First-principles data

SrNi(PO4)2 [C2/m]
functional: r2SCAN+U
mean atoms-in-molecules (AIM) basin volume for Sr: 17.3 Å³
mean atoms-in-molecules (AIM) basin volume for Ni: 6.5 Å³
mean atoms-in-molecules (AIM) basin volume for P: 2.9 Å³
mean atoms-in-molecules (AIM) basin volume for O: 14.1 Å³

BaLa<sub>2</sub>In<sub>2</sub>Se<sub>7</sub> [Pbam, No. 55]
functional: r2SCAN+rVV10
principal component of the electric field gradient at the barium site: 1.09 ×10²¹ V/m²
EFG asymmetry parameter η at the Ba site: 0.16
magnitude of the Ba quadrupole coupling constant: 6.21 MHz
highest Ba NQR frequency: 3.12 MHz
principal component of the electric field gradient at the lanthanum site: -7.25 ×10²¹ V/m²
EFG asymmetry parameter η at the La site: 0.77

ZrVIr [Imma, No. 74]
functional: DFT (r2SCAN)
unscreened plasma energy of the conduction electrons: 4.00 eV
smallest principal Drude plasma energy ħω_p: 3.55 eV
lowest plasmon energy: 12.93 eV
solar absorptance at zero transmittance: 40 %
luminous transmittance T<sub>lum</sub> for a 10 nm thin film: 16 %
width of the hyperbolic region: 0.00 eV

3R-molybdenum disulphide
functional: r2SCAN+rVV10 shifted to the HSE06 gap
static refractive index n(0): 3.47
ε<sub>∞</sub>: 12.0
refractive index n (λ = 589 nm): 4.54
double refraction at long wavelengths: 0.794
birefringence at 589 nm: 1.940
photon energy at which the direct absorption coefficient reaches 1 μm⁻¹: 2.14 eV
experimental value: refractive index 4.6 (3-layer polytype, at 760 nm, in the basal plane, s-SNOM imaging of waveguide modes); MoS2 (2H, P63/mmc): electronic permittivity 6.25 (along c, infrared reflectivity); MoS2 (layered, uniaxial, P63/mmc): size of the birefringence 1.34 (at 1550 nm, optically negative, spectroscopic ellipsometry)

Fr<sub>2</sub>KMo<sub>3</sub>F<sub>12</sub> [R-3m, No. 166]
functional: r2SCAN+U
CBM effective mass: 1.30 m_e

Ca<sub>7</sub>Al<sub>13</sub> [P-3m1, No. 164]
functional: DFT (r2SCAN)
E<sub>form</sub>: -0.3 eV/atom

Heusler YPd<sub>2</sub>Sb
functional: DFT (r2SCAN)
Sb 5p orbital occupancy per atom: 3.6
barycentre of the filled part of the Sb 5p band referenced to the Fermi energy: -3.81 eV

Zr<sub>2</sub>NiPtSn<sub>2</sub> [Pm, No. 6]
functional: DFT (r2SCAN)
nearest-neighbour Ni–Sn distance: 2.63 Å
nearest-neighbour Zr–Ni distance: 2.63 Å
nearest-neighbour Pt–Sn distance: 2.72 Å
nearest-neighbour Zr–Pt distance: 2.72 Å

Gd<sub>6</sub>Zn<sub>23</sub> [Fm-3m, No. 225]
functional: DFT (r2SCAN)
nearest-neighbour spacing d(Zn–Zn): 2.58 Å
nearest-neighbour Gd–Zn distance: 3.06 Å

LaZnAsN [P6<sub>3</sub>mc, No. 186]
functional: DFT (r2SCAN)
La 5d orbital occupancy per atom: 1.7
barycentre of the filled part of the La 5d band referenced to the Fermi energy: -2.55 eV
La 4f orbital occupancy per atom: 0.2
barycentre of the filled part of the La 4f band referenced to the Fermi energy: -1.17 eV
Zn 3d orbital occupancy per atom: 9.9
barycentre of the filled part of the Zn 3d band referenced to the Fermi energy: -6.50 eV

C<sub>10</sub>H<sub>3</sub>Cl<sub>6</sub>NO [P2<sub>1</sub>, No. 4]
functional: r2SCAN+rVV10
conduction-band density-of-states effective mass: 4.3 m_e
effective density of states in the conduction band at 300 K: 2.2e+20 per cm³
splitting between the lowest and second-lowest conduction bands: 0.15 eV
hole effective mass m<sub>p</sub>*: 5.1 m_e
DOS effective mass m*<sub>DOS</sub> (holes): 5.3 m_e
valence band effective density of states N<sub>v</sub> at 300 K: 3.1e+20 per cm³

FeCuP [P4/nmm, No. 129]
functional: DFT (r2SCAN)
3d-projected local density of states at the Fermi level per eV per iron atom: 0.40
3d-projected local density of states at the Fermi level per eV per copper atom: 0.047
3p-projected local density of states at the Fermi level per eV per phosphorus atom: 0.085

LiEuCo<sub>4</sub>P<sub>4</sub> [P4/mmm, No. 123]
functional: DFT (r2SCAN)
CIELAB lightness L*: 75
CIE a*: 1
CIELAB yellow-blue coordinate b*: 8
C*: 8

LaSc<sub>3</sub>Al<sub>8</sub> [P3m1, No. 156]
functional: DFT (r2SCAN)
modulus of rigidity: 61.7 GPa
Young's modulus: 149 GPa
lateral contraction ratio ν: 0.21
D<sub>calc</sub>: 3.53 g/cm^3
incompressibility K: 84.1 GPa
elastic anisotropy index Aᵁ: 0.10

Mn<sub>3</sub>W(PO<sub>4</sub>)<sub>6</sub> [R3, No. 146]
functional: r2SCAN+U
in-plane electron effective mass m*<sub>ab</sub>: 2.6 m_e
effective mass of electrons along the crystallographic c axis: 2.2 m_e

K<sub>2</sub>GaCl<sub>4</sub>F [P4/mmm, No. 123]
functional: r2SCAN+rVV10
Cl 3p orbital occupancy per atom: 5.5
VBM-referenced center of mass of the occupied Cl 3p partial DOS: -1.26 eV
F 2p orbital occupancy per atom: 5.6
VBM-referenced center of mass of the occupied F 2p partial DOS: -3.48 eV

CoRhPt [C2/m, No. 12]
functional: DFT (r2SCAN)
avg. Bader charge (Co): 0.52 e
avg. Bader charge (Rh): -0.10 e
avg. Bader charge (Pt): -0.42 e

CsPdF<sub>3</sub> [Pm-3m, No. 221]
functional: DFT (r2SCAN)
principal component of the electric field gradient at the cesium site: 0.00 ×10²¹ V/m²
principal component of the electric field gradient at the palladium site: 0.00 ×10²¹ V/m²
principal component of the electric field gradient at the fluorine site: 15.6 ×10²¹ V/m²
EFG asymmetry parameter η at the F site: 0.00

Y6Ir5Au [Cmmm]
functional: DFT (r2SCAN)
mean atoms-in-molecules (AIM) basin volume for Y: 13.9 Å³
mean atoms-in-molecules (AIM) basin volume for Ir: 27.1 Å³
mean atoms-in-molecules (AIM) basin volume for Au: 25.9 Å³

C<sub>3</sub>H<sub>6</sub>O<sub>2</sub> [P2<sub>1</sub>/c, No. 14]
functional: r2SCAN+rVV10
modulus of rigidity: 4.9 GPa
Young's modulus: 12.8 GPa
lateral contraction ratio ν: 0.32
D<sub>calc</sub>: 1.36 g/cm^3
incompressibility K: 11.0 GPa
elastic anisotropy index Aᵁ: 1.4

C<sub>10</sub>H<sub>10</sub>Br<sub>2</sub>CdN<sub>2</sub> [Pnnm, No. 58]
functional: r2SCAN+rVV10
principal component of the electric field gradient at the nitrogen site: -7.01 ×10²¹ V/m²
EFG asymmetry parameter η at the N site: 0.23
magnitude of the N quadrupole coupling constant: 3.47 MHz
highest N NQR frequency: 2.80 MHz
principal component of the electric field gradient at the cadmium site: -9.70 ×10²¹ V/m²
EFG asymmetry parameter η at the Cd site: 0.06

InZr<sub>2</sub>(PO<sub>4</sub>)<sub>3</sub> [R-3c, No. 167]
functional: r2SCAN + SOC
valence-band spin splitting: 0.00 meV
spin-splitting parameter α of the valence band: 0.00 eV Å
spin-orbit-induced spin splitting in the conduction band: 0.00 meV
conduction-band spin-splitting coefficient α: 0.00 eV Å

Ti<sub>2</sub>Ni<sub>2</sub>In [P4/mbm, No. 127]
functional: DFT (r2SCAN)
(ρλ)_max (worst transport axis): 35.8 ×10⁻¹⁶ Ω m²

InN [F-43m]
functional: DFT (r2SCAN)
Fermi-level density of states: 0.002 per eV per atom

YRuGa<sub>2</sub> [P2<sub>1</sub>/m, No. 11]
functional: DFT (r2SCAN)
CIELAB lightness L*: 77
CIE a*: 1
CIELAB yellow-blue coordinate b*: 4
C*: 4

K9Sm3Si12O32F2 [P-1]
functional: DFT (r2SCAN)
CBM effective mass: 0.53 m_e

Sr<sub>2</sub>PtRhO<sub>6</sub> [C2/m, No. 12]
functional: DFT (r2SCAN)
conduction-band density-of-states effective mass: 12 m_e
effective density of states in the conduction band at 300 K: 1.1e+21 per cm³
energy distance to the next-lowest conduction band with the same spin orientation: 0.28 eV
hole effective mass m<sub>p</sub>*: 1.9 m_e
DOS effective mass m*<sub>DOS</sub> (holes): 4.2 m_e
valence band effective density of states N<sub>v</sub> at 300 K: 2.2e+20 per cm³

V<sub>2</sub>CSe<sub>2</sub> [R-3m, No. 166]
functional: r2SCAN+rVV10
mean atomic volume: 15 Å³ per atom

Th<sub>5</sub>Sn<sub>3</sub> [P6<sub>3</sub>/mcm, No. 193]
functional: DFT (r2SCAN)
Fermi-level density of states: 0.55 per eV per atom

Hf<sub>6</sub>Sn<sub>2</sub>Si [P-62m, No. 189]
functional: DFT (r2SCAN)
modulus of rigidity: 73.3 GPa
Young's modulus: 185 GPa
lateral contraction ratio ν: 0.26
D<sub>calc</sub>: 11.8 g/cm^3
incompressibility K: 128 GPa
elastic anisotropy index Aᵁ: 0.20

Li<sub>5</sub>MnO<sub>4</sub> [P-1, No. 2]
functional: r2SCAN+U shifted to the HSE06 gap
static refractive index n(0): 1.81
ε<sub>∞</sub>: 3.29
refractive index n (λ = 589 nm): 1.85
double refraction at long wavelengths: 0.160
birefringence at 589 nm: 0.181
V-number: 30

Rb4BeAs2 [R-3m]
functional: r2SCAN+rVV10
hull distance: 0.0 meV/atom
cohesive energy E<sub>c</sub>: 2.44 eV/atom
D<sub>calc</sub>: 3.16 g/cm^3